formula, symmetry, case, observed, theory, remark, result
NbW, "Pm-3m, No. 221", -, -, GGA-PBE, -, a-axis lattice constant 3.239 angstrom; ρ 13.52 g/cm^3; average nearest-neighbor distance 2.805 angstrom; shortest Nb–neighbor distance in the first coordination shell 2.805 angstrom; distance from niobium to the furthest atom in its first coordination sphere 2.805 angstrom
ClCs2K2N, "Pm, No. 6", -, -, GGA-PBEsol, "doubtful: the cells may differ in a second way, such as a distortion that only some of them made, so their differences needn't come from the stated change", heat of formation -0.33 eV per atom
Mg5S3Se2, R3m, -, -, GGA-PBEsol, -, heat of formation -1.32 eV per atom
rock-salt lithium hydride, -, -1.5% uniaxial strain along [110], -, GGA-PBE, -, lowest optical-branch frequency at the BZ center (negative for an imaginary mode) 567.0 cm-1
AuLi2, "I4/mcm, No. 140", -, -, LDA, -, heat of formation -0.44 eV per atom
CsLiPb2Cl6, P4/mmm, at 4.5 GPa, -, PET-OMat-S (machine-learned potential), -, mean atomic volume 31.2 Å^3/atom
AlGeSiO6, P2, on the lattice of GaGeSiO6, -, LDA, -, calculated electronic band gap 0.00 eV
AlF3, Pm-3m, -, -, GGA-PBEsol, without LO-TO splitting, ω_max(Γ) 661 cm-1
As2LaLiV, "Pmmm, No. 47", +1.2% biaxial strain in the (100) plane, -, GGA-PBEsol, -, distance from arsenic to the furthest atom in its first coordination sphere 3.200 angstrom; lattice strain Δd/d0 of the (100) planes -0.801 %
YScB2S6, R-3, -, -, PET-OMat-S+D3(BJ) (machine-learned potential), -, VRH shear modulus G 28.00 GPa; Young's modulus (Voigt–Reuss–Hill average) 74.64 GPa; elastic stiffness coefficient c11 131.3 GPa; elastic stiffness coefficient c12 65.02 GPa; elastic stiffness coefficient c13 55.72 GPa; elastic stiffness coefficient c33 80.82 GPa
Ca2RuTaO6, P4/mmm, -, -, MACE-MPA-0 (machine-learned potential), -, heat of formation -2.50 eV per atom
ordered AlSe0.5S0.5, -, "free-standing 2D crystal, on the lattice of Ga2SeS", -, HSE06, -, IP 6.53 eV
BaDyFe2O5, "Pmma, No. 51", -, volume 12.99 Å³/atom (diffraction), PBE+U, -, mean atomic volume 13.4 Å^3/atom
ordered Ga0.8Al0.2As, "I-4, No. 82", -, -, GFN1-xTB (tight binding), -, Debye temperature (elastic) 279.4 K
MgCr4O8, F-43m, +0.5% biaxial strain in the (001) plane, -, GGA-PBE, -, net magnetization 0.77 Bohr magnetons per atom
BiGeMg10, "C2, No. 5", +1.6% biaxial strain in the (001) plane, -, GGA-PBE, -, mean atomic volume 23.2 Å^3/atom